Crystal, Space group, Functional, Result, expt.
Sb2O3, Fd-3m, LAK, a 11.491 Å, "a = 11.152 Å (senarmontite, cubic, 299 K)"
Pt₅Se₄, P2₁/c, BLYP, a 6.795 Å; unit cell dimension b 4.797 Å; c-axis lattice parameter 11.585 Å; angle β between lattice vectors a and c 101.73 °, "a = 6.584, b = 4.602, c = 11.1 Å (single crystal, X-ray diffraction, on the paper's own axes)"
hexagonal Pr₂O₃, -, revPBE, a 3.925 Å; c-axis lattice parameter 6.216 Å, "a = 3.85, c = 6 Å (A-type (hexagonal La2O3 type))"
B2 ZrRu, Pm-3m, optB86b-vdW, a 3.249 Å, a = 3.253 Å (diffraction)